Simulation summary

## Ba<sub>3</sub>Al<sub>5</sub> (P6<sub>3</sub>/mmc, hexagonal), V<sub>Al</sub><sup>0</sup> (10-fold site), 32-atom supercell, Al-rich conditions
HSE06 hybrid DFT results
remark: doubtful: it includes the strain energy of another functional's geometry
formation energy: 1.74 eV

## Ba<sub>2</sub>Ag<sub>2</sub>Sn (C2/c, monoclinic), (010) slab, t<sub>film</sub> = 12.6 Å
BLYP+D3 results
work function: 1.40 eV

## Ta<sub>8</sub>Zn (I4/mmm, tetragonal), (100) slab, t<sub>film</sub> = 9.6 Å
vdW-DF2 results
computed band gap: 0.00 eV

## Ca5Y3S8 (R-3m)
r2SCAN+SOC results
density of states within about 0.4 eV of the Fermi level: 0.265 states/eV per atom

## D022 VNi3 (I4/mmm)
r2SCAN meta-GGA results
volume: 10.9 Å³/atom
experiment: volume 11.14 Å³/atom (diffraction)

## PdNi<sub>5</sub> (P-3m1, trigonal)
vdW-DF-C09 results
density of states within about 0.4 eV of the Fermi level: 1.519 states/eV per atom
spin polarisation near the Fermi level: -63.67 %
largest spin moment on one atom: 0.680 μB

## Pd<sub>2</sub>F<sub>5</sub> (P-1, triclinic), O<sub>F</sub> (site 2 of 3), 1 of 20 replaced
AM05 results
density of states within about 0.4 eV of the Fermi level: 0.553 states/eV per atom

## Ba<sub>2</sub>AuP (Fm-3m, cubic), (110) slab, t<sub>film</sub> = 11.0 Å
HSE03 results
computed band gap: 0.85 eV

## Sc<sub>4</sub>Te<sub>4</sub>Se (C2/m, monoclinic), (110) slab, t<sub>film</sub> = 11.3 Å
DFT (PBEsol) results
surface energy: 1.03 J/m2

## Ga<sub>6</sub>PAs<sub>5</sub> (R3, rhombohedral), P<sub>As</sub><sup>0</sup> (site 1 of 3), 24-atom cell, μ<sub>i</sub> = μ<sub>i</sub>(pure element)
PBEsol+D3 results
remark: doubtful: it includes the strain energy of another functional's geometry
formation energy: -0.11 eV

## Nb<sub>4</sub>GeC<sub>2</sub>Sb (P-6m2, hexagonal)
LDA+SOC results
density of states within about 0.4 eV of the Fermi level: 0.464 states/eV per atom

## ScBiSe<sub>3</sub> (P2<sub>1</sub>/m, monoclinic)
SevenNet-l3i5 (machine-learned potential) results
remark: without LO-TO splitting
highest zone-center phonon frequency: 254 cm-1

## CuGePSe (R3m, rhombohedral), (11-20) slab, t<sub>film</sub> = 17.3 Å
r2SCAN+SOC results
work function: 4.81 eV

## HgSb<sub>2</sub> (I4<sub>1</sub>/amd, tetragonal), (110) slab, t<sub>film</sub> = 10.3 Å
DFT-LDA results
remark: doubtful: it includes the strain energy of another functional's geometry
surface energy: 0.63 J/m2

## CoPt<sub>3</sub>Cu<sub>2</sub> (Pmm2, orthorhombic), (110) slab, t<sub>film</sub> = 8.7 Å
DFT (PBEsol) results
mean distance to the nearest neighbour: 2.541 Å
distance between the film's outermost nuclei: 6.641 Å
shortest distance between two atoms: 2.423 Å

## BaSrCa<sub>2</sub>Cu<sub>2</sub>N<sub>2</sub> (Amm2, orthorhombic)
r2SCAN meta-GGA results
density: 4.251 g/cm³
mean distance to the nearest neighbour: 2.504 Å
lattice constant a: 4.712 Å
lattice constant b: 3.807 Å
lattice constant c: 20.05 Å
mean distance from Sr to its 2 nearest neighbours: 2.615 Å

## Pd<sub>2</sub>In (C2/m, monoclinic), (110) slab, t<sub>film</sub> = 14.7 Å
r2SCAN meta-GGA results
mean distance to the nearest neighbour: 2.718 Å
distance between the film's outermost nuclei: 13.59 Å
shortest distance between two atoms: 2.629 Å

## BaLaAu<sub>4</sub> (I-4m2, tetragonal), Zn<sub>Au</sub> (site 1 of 2), 1 of 20 replaced
r2SCAN meta-GGA results
lattice constant a: 4.280 Å
lattice constant c: 17.57 Å
mean distance from the doped site to its 3 nearest neighbours: 2.522 Å
change in volume per atom: -0.444 %

## Co<sub>7</sub>Cu (Fm-3m, cubic)
r2SCAN meta-GGA results
density of states within about 0.4 eV of the Fermi level: 0.889 states/eV per atom
spin polarisation near the Fermi level: -70.80 %
largest spin moment on one atom: 1.921 μB

## TaSiC<sub>2</sub> (Cm, monoclinic), Ge<sub>Si</sub> (site 1 of 2), 1 of 12 replaced
DFT (PBEsol) results
density of states within about 0.4 eV of the Fermi level: 0.320 states/eV per atom

## CsBr<sub>2</sub> (I4/mmm, tetragonal), (110) slab, t<sub>film</sub> = 6.9 Å
MS1 results
ionization energy: 5.79 eV

## RbTaP<sub>2</sub>O<sub>8</sub> (C2/m, monoclinic), Ta<sub>i</sub><sup>0</sup>, 36-atom cell, μ<sub>i</sub> = μ<sub>i</sub>(pure element)
SevenNet-l3i5 (machine-learned potential) results
formation energy: 4.04 eV

## Co<sub>3</sub>Si (I4/mcm, tetragonal), (101) slab, t<sub>film</sub> = 4.0 Å
DFT-LDA results
net magnetic moment: 0.93 μB/atom

## Mo<sub>3</sub>S<sub>3</sub>Se<sub>2</sub>Te (P3m1, trigonal)
r2SCAN+D3(BJ)-ATM results
computed gap between filled and empty levels: 0.000 eV

## V<sub>3</sub>PdCu (I4mm, tetragonal), v<sub>Cu</sub><sup>0</sup>, 25-atom simulation cell
LDA (VWN) results
density of states within about 0.4 eV of the Fermi level: 0.967 states/eV per atom

## Hf2Co12P7 (P-6), neutral Co vacancy (site 1 of 4), 42-atom cell
r2SCAN meta-GGA results
density of states within about 0.4 eV of the Fermi level: 0.456 states/eV per atom
spin polarisation near the Fermi level: 7.72 %
net spin moment of the cell: 12.71 μB
largest spin moment on one atom: 1.300 μB

## Sr<sub>2</sub>NiZn<sub>2</sub>P<sub>3</sub> (P6<sub>3</sub>/mmc, hexagonal), Zr<sub>Sr</sub>, 1 of 12 replaced
r2SCAN meta-GGA results
substitution energy: 0.36 eV

## LaIrZn (Pnma), neutral La vacancy, 24-atom cell
rev-vdW-DF2 results
density of states within about 0.4 eV of the Fermi level: 0.463 states/eV per atom

## AgBO2 (C2/c), (100) surface, 8.7 Å film
PET-OMAD-S (machine-learned potential) results
surface energy: 0.72 J/m2

## CuIn4AlSe8 (P-42m), S substituting for Se (next to 1 Cu and 2 In), 1 in 16
MACE-MPA-0+D3(BJ) (machine-learned potential) results
substitution energy: -0.16 eV

## Al<sub>6</sub>As<sub>5</sub>Sb (P-4m2, tetragonal), Te<sub>As</sub> (site 3 of 3), 1 of 20 replaced
PET-MAD-S 1.6 (machine-learned potential) results
substitution energy: 0.29 eV

## BaY<sub>2</sub>O<sub>4</sub> (Fd-3m, cubic), Y<sub>i</sub><sup>0</sup>, 28-atom cell, μ<sub>i</sub> = μ<sub>i</sub>(pure element)
r2SCAN+D3(BJ) results
remark: doubtful: the cell, or its vacuum, may be too small for this result
formation energy: 3.01 eV